Simulation summary

[SevenNet-0 (machine-learned potential)] Mg₃CdZn₄O₈ (Pm): wavenumber of the lowest-lying optical phonon at the Brillouin zone centre (negative if imaginary) = 89.75 cm⁻¹
[PET-OMat-S (machine-learned potential)] silver antimony sulfide (AgSbS₂) (R3m): wavenumber of the lowest-lying optical phonon at the Brillouin zone centre (negative if imaginary) = 14.52 cm⁻¹
[DFT (PBEsol)] LiScS₂ (P6̄m2): wavenumber of the lowest-lying optical phonon at the Brillouin zone centre (negative if imaginary) = 126.9 cm⁻¹
[PET-OMat-S (machine-learned potential)] CoPt₂NiAl₄ (I4mm): wavenumber of the lowest-lying optical phonon at the Brillouin zone centre (negative if imaginary) = 85.43 cm⁻¹
[PET-MAD-S 1.6 (machine-learned potential)] Hf₂MoN₃ (P3̄m1): wavenumber of the lowest-lying optical phonon at the Brillouin zone centre (negative if imaginary) = 97.76 cm⁻¹
[MACE-MPA-0 (machine-learned potential)] Sr₂NbPbO₆ (P4/mmm): wavenumber of the lowest-lying optical phonon at the Brillouin zone centre (negative if imaginary) = -208.6 cm⁻¹
[DFT (PBEsol)] PZT 50/50 (Pb₂ZrTiO₆) (P4mm), -2% uniaxial deformation along [110]: wavenumber of the lowest-lying optical phonon at the Brillouin zone centre (negative if imaginary) = 36.07 cm⁻¹, mean clamped-ion dielectric constant = 6.664, n∞ (orientational average) = 2.581; vs experiment: PbZr0.5Ti0.5O3 (alloy, P4mm): refractive index 2.54 (film, ellipsometry at 633 nm); PbZr0.5Ti0.5O3 (perovskite, P4mm): electronic permittivity 5.64 (film, spectroscopic ellipsometry)
[DFT (PBEsol)] lanthanum copper oxyselenide (LaCuOSe) (P4/nmm), +2% uniaxial deformation along [100]: wavenumber of the lowest-lying optical phonon at the Brillouin zone centre (negative if imaginary) = 43.27 cm⁻¹, mean clamped-ion dielectric constant = 8.304, n∞ (orientational average) = 2.882